Calculated properties

PBEsol predicts that ZnSnN2 (P3m1) has a lattice constant a of 3.375 Å, a lattice constant c of 5.452 Å, a density of 6.550 g/cm³, a mean distance to the nearest neighbour of 2.035 Å and a shortest distance between two atoms of 2.017 Å. r2SCAN gives K substituting for Sr (next to 6 Te) in Sr4Te3S (Pm-3m) (1 in 16) a lattice constant a of 6.575 Å, a mean distance from the doped site to its 6 nearest neighbours of 3.346 Å and a change in volume per atom of 0.363 %. r2SCAN gives In_Sn in SnGeO₄ (I-4m2) (1 out of 5) a lattice constant a of 3.863 Å, a lattice constant c of 9.777 Å, a mean distance from the doped site to its 6 nearest neighbours of 2.125 Å and a change in volume per atom of 0.892 %. r2SCAN predicts that As_P (site 2 of 3) in TaNbMo₄P₆ (Cm) (1 out of 12) has a lattice constant a of 11.35 Å, a lattice constant b of 6.470 Å, a lattice constant c of 5.675 Å, a mean distance from the doped site to its 6 nearest neighbours of 2.545 Å and a change in volume per atom of 0.938 %. PBE gives Ga_Cd in Zn₂CdSb₂P₄ (P-42m) (1 out of 4) a lattice constant a of 6.011 Å, a lattice constant c of 6.212 Å, a mean distance from the doped site to its 4 nearest neighbours of 2.542 Å and a change in volume per atom of -0.284 %. PBEsol gives zinc silicon phosphide (R3m) a lattice constant a of 3.775 Å and a lattice constant c of 18.40 Å. r2SCAN predicts that TiVO₃ (R3c) (remark: not the ground state) has a lattice constant a of 5.047 Å and a lattice constant c of 14.13 Å. PBE predicts that Cd₃Hg₂SeTe₄ (I-4m2) has a lattice constant a of 4.648 Å, a lattice constant c of 32.54 Å, a density of 6.271 g/cm³, a mean distance to the nearest neighbour of 2.823 Å and a shortest distance between two atoms of 2.733 Å. r2SCAN predicts that In_Sn (site 1 of 2) in NaLiSn₄As₄ (P-1) (1 out of 12) has a lattice constant a of 4.004 Å, a lattice constant b of 6.996 Å, a lattice constant c of 9.262 Å, a mean distance from the doped site to its 3 nearest neighbours of 2.666 Å and a change in volume per atom of 0.861 %. PBE+D3(BJ) predicts that vulcanite (CuTe) (Pmmn) has a lattice constant a of 3.121 Å, a lattice constant b of 3.980 Å, a lattice constant c of 6.823 Å, a density of 7.489 g/cm³, a mean distance to the nearest neighbour of 2.598 Å and a mean spacing of the layers of 6.823 Å. When CuTe (Pmmn) is measured, a = 3.154, b = 4.093, c = 6.962 Å (vulcanite, orthorhombic Pmmn, on the paper's own axes) and the density is 7.1 g/cm³ (vulcanite, calculated from X-ray cell). PBE+D3(BJ) gives As_Se (site 1 of 2) in ε-indium monoselenide (P-6m2) (x_As = 6.25%) a lattice constant a of 4.062 Å, a lattice constant c of 16.30 Å, a mean distance from the doped site to its 3 nearest neighbours of 2.608 Å and a change in volume per atom of -0.679 %. PBE predicts that GaFeO₃ (R32) (remark: not the ground state) has a lattice constant a of 5.110 Å and a lattice constant c of 13.74 Å. PBEsol gives Pt₂GeSi (Pmn2₁) a lattice constant a of 3.638 Å, a lattice constant b of 5.707 Å, a lattice constant c of 5.983 Å, a density of 13.12 g/cm³, a mean distance to the nearest neighbour of 2.457 Å and a shortest distance between two atoms of 2.419 Å. PBEsol gives Ta2VC3 (C2/c) a lattice constant a of 5.324 Å, a lattice constant b of 9.264 Å, a lattice constant c of 5.334 Å, a density of 12.01 g/cm³, a mean distance to the nearest neighbour of 2.132 Å and a β of the conventional cell of 109.3 °. PBE predicts that half-Heusler MnCoSb has a lattice constant a of 5.819 Å. As measured, it has a = 5.9 Å (cubic fluorite-like). r2SCAN gives InGa3O6 (Cm) a lattice constant a of 12.58 Å, a lattice constant b of 3.132 Å and a lattice constant c of 5.938 Å. PBE+D3(BJ) gives antimony trisulfide (C2/m) a lattice constant a of 14.01 Å, a lattice constant b of 3.796 Å, a lattice constant c of 9.005 Å, a density of 4.735 g/cm³, a mean distance to the nearest neighbour of 2.514 Å and a β of the conventional cell of 95.67 °. In the lab, Sb2S3 (Pnma) shows a density of 4.6 g/cm³ (293 K). PBE+D3(BJ) predicts that HfZrS₆ (Pm) has a lattice constant a of 5.061 Å, a lattice constant b of 3.593 Å, a lattice constant c of 8.884 Å, a density of 4.786 g/cm³, a mean distance to the nearest neighbour of 2.342 Å and a β of the conventional cell of 97.08 °. r2SCAN predicts that Zr_Pb in rubidium hexachloroplumbate (Fm-3m) (1 out of 4) has a lattice constant a of 10.25 Å, a mean distance from the doped site to its 6 nearest neighbours of 2.472 Å and a change in volume per atom of -0.698 %. PBE predicts that Ge_Ga in BaCuGaP₂ (I-4m2) (1 out of 5) has a lattice constant a of 3.998 Å, a lattice constant c of 13.19 Å, a mean distance from the doped site to its 4 nearest neighbours of 2.472 Å and a change in volume per atom of 0.801 %. r²SCAN+D3(BJ) predicts that Br_S (site 2 of 4) in W₃MoS₄Te₄ (Pm) (1 out of 8) has a lattice constant a of 6.082 Å, a lattice constant b of 3.319 Å, a lattice constant c of 13.64 Å, a mean distance from the doped site to its 3 nearest neighbours of 2.599 Å and a change in volume per atom of 2.192 %. PBE predicts that wurtzite ZnTe (P63mc) (under +0.8% of biaxial strain in the (0001) plane) has a lattice constant a of 4.395 Å and a lattice constant c of 7.143 Å. Experiment gives unstrained ZnTe (P63mc) a = 4.27, c = 6.99 Å (diffraction). PBE predicts that C_N (site 2 of 4) in Hf₆ZrN₇ (C2/m) (x_C = 14.3%) has a lattice constant a of 10.21 Å, a lattice constant b of 4.560 Å, a lattice constant c of 7.205 Å, a mean distance from the doped site to its 6 nearest neighbours of 2.266 Å and a change in volume per atom of 1.114 %. PBE predicts that ZrTa₂C₃ (Immm) has a lattice constant a of 3.210 Å, a lattice constant b of 4.549 Å, a lattice constant c of 9.638 Å, a density of 11.54 g/cm³, a mean distance to the nearest neighbour of 2.252 Å and a shortest distance between two atoms of 2.243 Å.